First-principles data

- NpSi3 in No. 123, +2.4% (001) biaxial strain: PET-OMat-S (machine-learned potential) volume per atom 16.6 Å³ per atom
- tetragonal thallium monoselenide: r2SCAN volume per atom 29.4 Å³ per atom [experimental value: volume = 28.02 Å³/atom (diffraction)]
- SrPdP2O6 in R3: rSCAN computed E_gap 1.12 eV
- AuIn2AsS2 in No. 119: MS2 enthalpy of formation -0.21 eV/atom